tetragonal WO$_3$ [P4/nmm] | PET-OMAD-S (machine-learned potential) | volume: 13.9 Å³ per atom [measured: volume 13.83 Å³/atom (diffraction)]
SnGe$_3$Si$_2$N$_8$ [Pm] | MACE-MPA-0 (machine-learned potential) | volume: 12.7 Å³ per atom
YGaN$_2$ [P4/mmm] | AM05 | volume: 12.5 Å³ per atom
epsilon-FeSi [P213], +1% biaxial strain in the (111) plane | TPSS | volume: 10.9 Å³ per atom
α-Pt$_2$Si, (001) biaxial strain, ε = +0.5% | PBEsol | volume: 15.4 Å³ per atom [measured: unstrained Pt2Si (I4/mmm): volume 15.49 Å³/atom (diffraction)]
CaCd2P2 [P-3m1], +1% biaxial strain in the (0001) plane | PBEsol | volume: 22.0 Å³ per atom [measured: unstrained CaCd2P2 (P-3m1): volume 22.28 Å³/atom (diffraction)]
ZrTiSi$_4$ [Amm2] | PET-OMat-S (machine-learned potential) | volume: 15.6 Å³ per atom
AgCu$_5$Sn$_2$ [Pm], -1.5% [100] uniaxial strain | PET-OMAD-S (machine-learned potential) | volume: 14.5 Å³ per atom
MgZn$_2$O$_3$ [Cmc2$_1$], +1.6% [010] uniaxial strain | PBE | volume: 12.4 Å³ per atom
diamond-cubic Ge [Fd-3m] | MACE-MPA-0 (machine-learned potential) | volume: 23.4 Å³ per atom [measured: volume 22.64 Å³/atom (298 K, diffraction)]
Ba4HfO6 [R-3c], +1.5% uniaxial strain along [0001] | SevenNet-l3i5 (machine-learned potential) | volume: 19.1 Å³ per atom
CoAg [R$\bar{3}$m], +1.5% [0001] uniaxial strain | EAM (force field) | volume: 14.4 Å³ per atom
RuAsP [Pmn21] | PBE | volume: 15.9 Å³ per atom
CsMnH$_3$ [Pm$\bar{3}$m] | PBEsol | volume: 13.9 Å³ per atom
TiMoCoAu [P4mm], (001) biaxial strain, ε = +0.8% | PBE | volume: 15.1 Å³ per atom
GeSnO$_3$ [Amm2] | PBE | volume: 13.9 Å³ per atom